Calculated properties

Ba4BiAsO8 in Cmmm, +0.75% uniaxial strain along [100] by DFT (PBEsol) (remark: without LO-TO splitting) → maximum zone-center phonon frequency (no LO-TO splitting) 644 1/cm
Hf2Pt2Se7Te in P3m1, at 2 GPa by r2SCAN+rVV10 (remark: without LO-TO splitting) → maximum zone-center phonon frequency (no LO-TO splitting) 232 1/cm
LaRh2Si2N in I4/mmm, +4.5% biaxial strain in the (100) plane, other dimensions held by DFT (PBEsol) (remark: without LO-TO splitting) → maximum zone-center phonon frequency (no LO-TO splitting) 762 1/cm
Y₃AgAl₃Si₂ in P-62m, no. 189 by HSE06 hybrid DFT (remark: without LO-TO splitting) → maximum zone-center phonon frequency (no LO-TO splitting) 301 1/cm
BiNbO₄ in C2/c, no. 15 by MACE-MPA-0 (machine-learned potential) (remark: without LO-TO splitting) → maximum zone-center phonon frequency (no LO-TO splitting) 713 1/cm; vs measured: BiNbO4 (Pnna): highest zone-centre phonon 894 cm⁻¹ (powder, Raman scattering at room temperature)
Co₂B in I4/mcm, no. 140, 8 GPa by HSE12s (remark: doubtful: it relaxed to a cell whose proportions differ from the given one's by over 8%; without LO-TO splitting) → maximum zone-center phonon frequency (no LO-TO splitting) 486 1/cm
ZrNbF₆ in Fm-3m, no. 225, using the TiNbF₆ cell parameters by DFT (PBEsol) (remark: without LO-TO splitting) → maximum zone-center phonon frequency (no LO-TO splitting) 647 1/cm
Ga₄AlAs₂Sb₃ in Imm2, no. 44 by r2SCAN meta-GGA (remark: without LO-TO splitting) → maximum zone-center phonon frequency (no LO-TO splitting) 342 1/cm
TiSi in P4/mmm by r2SCAN meta-GGA (remark: without LO-TO splitting) → maximum zone-center phonon frequency (no LO-TO splitting) 368 1/cm
NbHfC in P3m1, no. 156 by DFT (PBEsol) (remark: without LO-TO splitting) → maximum zone-center phonon frequency (no LO-TO splitting) 600 1/cm
YNiSi in P4/nmm by PET-OMat-S (machine-learned potential) (remark: without LO-TO splitting) → maximum zone-center phonon frequency (no LO-TO splitting) 322 1/cm
BaEu₄Cd in P4/mmm, no. 123, using the BaEu₄Y cell parameters by r2SCAN meta-GGA (remark: doubtful: it relaxed to a cell whose proportions differ from the given one's by over 8%; without LO-TO splitting) → maximum zone-center phonon frequency (no LO-TO splitting) 87 1/cm
NbNi₂ in Immm, no. 71, biaxially strained by +2.4% in the (001) plane by r2SCAN meta-GGA (remark: without LO-TO splitting) → maximum zone-center phonon frequency (no LO-TO splitting) 233 1/cm
NiPt₃Al₈ in Pm-3m, no. 221 by MACE-MPA-0 (machine-learned potential) (remark: without LO-TO splitting) → maximum zone-center phonon frequency (no LO-TO splitting) 297 1/cm
CaO2 in C2/c by r2SCAN meta-GGA (remark: without LO-TO splitting) → maximum zone-center phonon frequency (no LO-TO splitting) 893 1/cm
IBr in Cmcm by optB88-vdW (remark: doubtful: it relaxed to a cell whose proportions differ from the given one's by over 8%; without LO-TO splitting) → maximum zone-center phonon frequency (no LO-TO splitting) 173 1/cm